Ca₂Ta₂O₇ in Cmcm, #63, at 20 GPa
functional: GGA-PBEsol
volume: 12 Å³/atom
experimental value: Ca2Ta2O7 (Fd-3m) at ambient pressure: volume = 12.67 Å³/atom (diffraction)

MoPdGe in P6̄2m, #189
functional: r2SCAN meta-GGA
volume: 15 Å³/atom

WVRu₆ in P6̄m2, #187
functional: PET-MAD-S 1.6 (machine-learned potential)
volume: 14 Å³/atom

SrGeF in R3̄m, #166
functional: r2SCAN meta-GGA
volume: 21 Å³/atom